compound & symmetry & case & theory & volume [Å³ per atom] & expt. \\
\hline
V$_2$CaO$_6$ & C2/m & uniaxial strain ε = -1% along [010] & hybrid DFT (HSE06) & 15.1 & - \\
MnTa$_{11}$ & Cmmm & - & DFT (PBEsol) & 17.0 & - \\
Rh$_3$NiTa$_{12}$ & Fm$\bar{3}$ & - & DFT (r2SCAN) & 16.8 & - \\
Rb2LaReN4 & I-4 & at 1 GPa & MS-B86bl & 22.0 & - \\
ZnHfMg & P4/nmm & - & PET-OMat-S (machine-learned potential) & 19.4 & - \\
GeCl3F3Si & C2/m & at 4 GPa & HSE06+D3 & 19.4 & - \\
ZnCsP & P$\bar{6}$m2 & - & r²SCAN0+SOC & 28.2 & - \\
CaF$_2$ & Fm$\bar{3}$m & -3% (110) biaxial strain & MACE-MPA-0 (machine-learned potential) & 13.6 & unstrained CaF2 (Fm-3m): volume = 13.50 Å³/atom (100 K, diffraction) \\